Computed values

| Formula | Space group | System | Method | Result | experiment |
|---|---|---|---|---|---|
| AgHgPO4 | Fdd2 | - | r2SCAN | electron effective mass 0.49 m0 | - |
| LiLuPdSi (lithium lutetium palladium silicide) | F-43m | - | r2SCAN+SOC | r2SCAN band gap with spin-orbit coupling 0.57 eV | - |
| Sr4Te3 (strontium telluride) | R-3m | - | r2SCAN+rVV10 | cell volume per atom 41 Å³/atom | - |
| InSbSe3 | Pnma | - | r2SCAN | r2SCAN E_g w/o SOC 1.29 eV | band gap 0.92 eV (optical measurement) |
| Ca-Ta-Ru compound CaTa2Ru3 | P4/mmm | - | r2SCAN | modulus of the tantalum nuclear quadrupole coupling e²Qq/h 313 MHz; highest ν_NQR(Ta) 67.1 MHz | - |
| Ba2Pt3AgIn4 | P-4m2 | - | r2SCAN | electron occupation of the 5p subshell per barium atom 6.0; mean energy of the filled barium 5p states measured from the Fermi level -13.64 eV; electron occupation of the 5d subshell per platinum atom 9.2; mean energy of the filled platinum 5d states measured from the Fermi level -2.91 eV; electron occupation of the 4d subshell per silver atom 9.8; mean energy of the filled silver 4d states measured from the Fermi level -5.28 eV | - |
| BaPtPbH2 | P63/mmc | - | r2SCAN | total spin moment (SOC included) 0.49 μB per formula unit | - |
| Gd-Rh-In compound GdRhIn2 | Cmcm | 155Gd Mössbauer spectroscopy | r2SCAN | Gd Mössbauer isomer shift with respect to a source in SmPd3 0.43 mm/s; Gd Mössbauer quadrupole coupling constant e²qQ 6.24 mm/s; principal EFG component V_zz at the Gd site 14.2 ×10²¹ V/m²; EFG asymmetry (Gd) 0.82 | - |